Q: What does PBEsol give for Y5Sn3 [P6_3/mcm, no. 193]?
A: The formation energy is -0.8 eV/atom.
Experiment gives Y5Sn3 (P63/mcm) a formation enthalpy of -582.4 kJ/mol (calorimetry).